Simulation summary

RuSi (space group Pmmn) by PBEsol+DMFT => largest screened d-shell local moment in the paramagnetic phase 0.081 μB, instantaneous d-shell moment (maximum over sites) 1.441 μB, QP mass enhancement 1.140
O3 Pu2 (space group P-3m1) by MACE-MPA-0 (machine-learned potential) => average volume per atom 14.8 Å³ per atom [measured: volume 15.21 Å³/atom (diffraction)]
Ta1 Ti3 V6 W2 (space group R-3m), ordered R-3m structure with 12% unlike-atom pairs by HSE (remark: doubtful: it includes the strain energy of another functional's geometry) => energy relative to the R3m ordering 0.444 meV per atom
Ag2 Cd1 S3 Si1 Te1 (space group Pc) by PET-OMat-S (machine-learned potential) => G_VRH 13.67 GPa, aggregate Young's modulus Y (VRH) 36.69 GPa, highest phonon frequency at q = 0 for the cell used in the calculation 502.3 1/cm, energy relative to the Cm ordering -5.056 meV per atom, Poisson's ratio from the Hill-averaged bulk and shear moduli 0.342, aggregate compressional wave velocity VP 3.475 km/s
Ru4 Ta1 W4 (space group I4/mmm) by optB88-vdW => density of states within about 0.2 eV of the Fermi energy 1.002 states/eV per atom
Pd1 Ru3 V8 (space group P4/mmm) by r²SCAN => calculated energy band gap 0.00 eV
hexagonal Gd2O3, (10-10) biaxial strain, ε = +1% by GGA-PBEsol => maximum site-projected spin moment 6.778 μB, strain energy Es 0.989 meV per atom, average in-plane normal stress (+ tensile, − compressive) 1.314 GPa
Al1 C1 Hf3 (space group Cmcm) by HSE => density of states within about 0.2 eV of the Fermi energy 0.396 states/eV per atom
O3 Sc1 Y1 (space group Pnma), -3% axial strain along [001] at fixed cross-section by r²SCAN => calculated energy band gap 5.21 eV [measured: O3 Sc1 Y1 (amorphous): band gap 6.0 eV (film)]
Cs2RuCl5Br (space group I4mm) by PET-OMat-S (machine-learned potential) => C44 6.82 GPa, Poisson's ratio from the Hill-averaged bulk and shear moduli 0.263, aggregate compressional wave velocity VP 2.189 km/s, isotropic aggregate VS 1.241 km/s, elastic-constant Debye temperature TD 127.8 K
Sn3GeO8 (space group Pmmm), +0.5% biaxial strain in the (010) plane by rigid-ion Morse (force field) => strain energy Es 0.854 meV per atom, average in-plane normal stress (+ tensile, − compressive) 2.415 GPa
Al1 Ge1 Pt1 Y1 (space group Cmcm), (001) biaxial strain, ε = -1.5% by r²SCAN => unit-cell edge length a 3.982 Å, lattice parameter b 17.90 Å, c lattice constant 4.300 Å, ρ_calc 8.311 g cm⁻³, average nearest-neighbour interatomic distance 2.619 Å, shortest Ge–X distance (X in the first shell) 2.428 Å
alpha-PbO2, [001] axis strained uniaxially by -0.8% by optPBE-vdW => average volume per atom 14.4 Å³ per atom [measured: unstrained PbO2 (Pbcn): volume 13.49 Å³/atom (diffraction)]
CaIn2CdCl6 (space group R3) by r²SCAN => average volume per atom 28.8 Å³ per atom
Al2 Ba2 S9 Sn1 Sr1 (space group P-3m1) by r²SCAN => average volume per atom 22.8 Å³ per atom
Ca1 Co1 Ge2 Pd1 (space group I-4m2) by PET-OMat-S (machine-learned potential) => minimum optical phonon frequency ω_min at the Γ point (imaginary modes negative) 102.5 1/cm
mixed-valence perovskite CsAuBr3, (001) biaxial strain, ε∥ = -2.4%, ε⊥ = 0 by MACE-MPA-0+D3(BJ) (machine-learned potential) => strain energy Es 5.433 meV per atom, average in-plane normal stress (+ tensile, − compressive) -1.149 GPa
Ba2 Cu2 O2 S2 Zn1 (space group I4/mmm) by MACE-MPA-0 (machine-learned potential) => average volume per atom 17.9 Å³ per atom
Xe (space group P63/mmc), (0001) biaxial strain, ε = -2.4% by rVV10 => strain energy Es 3.459 meV per atom, average in-plane normal stress (+ tensile, − compressive) -0.421 GPa
Ag1 Al2 Pd6 (space group Fmmm), using the Pd6CuAl2 cell parameters by MACE-MPA-0 (machine-learned potential) => G_VRH 56.29 GPa, aggregate Young's modulus Y (VRH) 153.3 GPa, Poisson's ratio from the Hill-averaged bulk and shear moduli 0.362, aggregate compressional wave velocity VP 5.070 km/s, isotropic aggregate VS 2.359 km/s, elastic-constant Debye temperature TD 323.6 K
Ni5B2 (space group Cmmm), spins ferromagnetic by r²SCAN => density of states within about 0.4 eV of the Fermi energy 0.682 states/eV per atom, spin polarization near the Fermi level -32.58 %, maximum site-projected spin moment 0.805 μB
Co1 Cr2 Ge1 (space group P4/mmm) by HSE => density of states within about 0.2 eV of the Fermi energy 0.503 states/eV per atom, mean carrier speed at the Fermi energy 3.779 10⁵ m/s
Au2 P1 Rb1 Se4 (space group I222), (001) biaxial strain, ε∥ = +2.25%, ε⊥ = 0 by HSE (remark: doubtful: two programs disagree under PBEsol) => longest Se–X distance (X = first-shell neighbor) 2.448 Å
C5H5NTe3 (space group P-1), external pressure of 3 GPa by PET-MAD-S 1.6+D3(BJ) (machine-learned potential) => average volume per atom 12.7 Å³ per atom
Rb2KNaCu2Sb2 (space group Pm) by PET-OMat-S (machine-learned potential) => heat of formation -0.27 eV atom⁻¹
LuTaN2O (space group P21/c) by GGA-PBEsol => directionally averaged hole effective mass (harmonic mean) 1.382 m₀
Ta2Si (space group I4/mcm), -0.8% uniaxial strain along [100] by HSE => density of states within about 0.2 eV of the Fermi energy 0.379 states/eV per atom, strain energy Es 0.890 meV per atom, longitudinal stress in uniaxial tension (+) or compression (−) -1.941 GPa
Co3 Fe1 V2 (space group C2), (001) biaxial strain, ε = +1.5% by GGA-PBEsol => average volume per atom 11.2 Å³ per atom
Nb2Mo3Se10 (space group Cm), at 2 GPa by r2SCAN+D3(BJ) => longest Mo–X distance (X = first-shell neighbor) 2.547 Å, (V − V0)/V0 -3.948 %
C18H4Cl4Sb4S4 (space group P-1) by TASK (remark: doubtful: the cells may differ in a second way, such as a distortion that only some of them made, so their differences needn't come from the stated change) => calculated smallest direct gap 1.206 eV
Al1 Ga4 In1 P6 (space group Pmm2), [001] axis strained uniaxially by +2% by B3PW91 => calculated energy band gap 2.59 eV
fcc Rn by DFT-LDA => directionally averaged hole effective mass (harmonic mean) 1.469 m₀